{"formula": "Nb2O5", "sg": "P21/m", "xc": "HSE06+D3(BJ)", "calculated energy band gap [eV]": 4.14, "observed": "Nb2O5 (phase not stated): band gap = 3.4 eV (approximate)"}
{"formula": "AlIn3P3Sb", "sg": "Pm", "case": "+1.2% uniaxial strain along [100]", "xc": "DFT-LDA", "calculated energy band gap [eV]": 0.00}
{"formula": "Pd2CuSn4", "sg": "R-3m", "case": "-1.6% biaxial strain in the (10-10) plane", "xc": "r2SCAN meta-GGA", "calculated energy band gap [eV]": 0.00}
{"formula": "calcium bismuth oxide CaBi2O6", "sg": "P-31m", "xc": "HSE06 hybrid DFT", "calculated energy band gap [eV]": 2.56}
{"formula": "hafnium germanide HfGe", "sg": "Fm-3m", "xc": "HSE06 hybrid DFT", "calculated energy band gap [eV]": 0.00, "observed": "HfGe (Pnma): band gap = 0 eV (metallic, no gap)"}
{"formula": "HgGaAsTe", "sg": "Cm", "xc": "HSE06 hybrid DFT", "calculated energy band gap [eV]": 0.00}
{"formula": "MgSn", "sg": "P-6m2", "xc": "HSE06 hybrid DFT", "calculated energy band gap [eV]": 0.00}
{"formula": "bismuth scandium aluminum nitride Bi2Sc2AlN5", "sg": "R3m", "xc": "HSE06 hybrid DFT", "calculated energy band gap [eV]": 0.00}
{"formula": "Zr4NiCu intermetallic", "sg": "Cmmm", "xc": "AM05", "calculated energy band gap [eV]": 0.00}
{"formula": "Al2Se2S", "sg": "Cm", "xc": "RS-DDH", "calculated energy band gap [eV]": 3.27}
{"formula": "D022 TaAl3", "sg": "I4/mmm", "case": "-1% biaxial strain in the (001) plane", "xc": "BEEF-vdW", "calculated energy band gap [eV]": 0.00, "observed": "unstrained TaAl3 (I4/mmm): band gap = 0 eV (metallic, no gap)"}
{"formula": "LaCuAl2Ga intermetallic", "sg": "I4mm", "case": "-1.5% biaxial strain in the (001) plane", "xc": "HSE06 hybrid DFT", "calculated energy band gap [eV]": 0.00}
{"formula": "GePb2Si2C4Sn", "sg": "P1", "xc": "LAK", "calculated energy band gap [eV]": 0.90}
{"formula": "Al2B3N4As", "sg": "Imm2", "case": "on the lattice of Al2B3N4P", "xc": "HSE06 hybrid DFT", "calculated energy band gap [eV]": 1.06}
{"formula": "Ga2AlBSb4", "sg": "P-42m", "xc": "HSE06 hybrid DFT", "calculated energy band gap [eV]": 0.56}
{"formula": "InB3Sb2As2", "sg": "Amm2", "xc": "HSE06 hybrid DFT", "calculated energy band gap [eV]": 0.00}
{"formula": "Au2MnGeS4", "sg": "I-4", "xc": "HSE06 hybrid DFT", "calculated energy band gap [eV]": 1.29}
{"formula": "GaAl4P2As3", "sg": "I-4m2", "case": "+1.5% uniaxial strain along [110], other dimensions held", "xc": "HSE06 hybrid DFT", "calculated energy band gap [eV]": 2.12}
{"formula": "indium aluminum tungsten oxide InAlWO6", "sg": "P-31c", "case": "+3% biaxial strain in the (0001) plane", "xc": "HSE06 hybrid DFT", "calculated energy band gap [eV]": 3.79}
{"formula": "wurtzite GaN", "sg": "P63mc", "case": "+3% biaxial strain in the (10-10) plane, other dimensions held", "xc": "GAM", "calculated energy band gap [eV]": 1.19, "observed": "unstrained GaN (P63mc): band gap = 3.39 eV (300 K)"}
{"formula": "molybdenum tungsten boride Mo2WB2", "sg": "P4/mbm", "xc": "HISS+SOC", "calculated energy band gap [eV]": 0.00}
{"formula": "CoBr3", "sg": "C2/m", "xc": "r²SCAN+rVV10", "calculated energy band gap [eV]": 1.31}
{"formula": "VCuAl intermetallic", "sg": "P4/nmm", "xc": "HISS", "calculated energy band gap [eV]": 0.00}
{"formula": "tungsten titanium carbide W3TiC4", "sg": "Amm2", "xc": "r2SCAN meta-GGA", "calculated energy band gap [eV]": 0.00}
{"formula": "CsBe4As3", "sg": "P4/mmm", "xc": "r2SCAN meta-GGA", "calculated energy band gap [eV]": 0.93}
{"formula": "potassium strontium niobium oxide KSrNb2O6", "sg": "P4/mmm", "xc": "HSE06 hybrid DFT", "calculated energy band gap [eV]": 0.00}
{"formula": "CsLiPdH2", "sg": "I4mm", "xc": "HSE06 hybrid DFT", "calculated energy band gap [eV]": 0.54}
{"formula": "Ti3MoCuNi", "sg": "I4/mmm", "xc": "HSEsol", "calculated energy band gap [eV]": 0.00}
{"formula": "potassium scandium oxide KScO2", "sg": "P63/mmc", "case": "on the lattice of KLuO2", "xc": "HISS+SOC", "calculated energy band gap [eV]": 6.18}
{"formula": "ZnCd4S2Se3", "sg": "R3m", "case": "-1% biaxial strain in the (0001) plane", "xc": "DD-r²SCANH", "calculated energy band gap [eV]": 1.95}
{"formula": "cesium thallium oxide CsTlO2", "sg": "R-3m", "case": "-2.25% biaxial strain in the (0001) plane, other dimensions held", "xc": "HSE06 hybrid DFT", "calculated energy band gap [eV]": 2.37}
{"formula": "CdPb2I6", "sg": "C2/m", "xc": "rVV10", "calculated energy band gap [eV]": 1.66}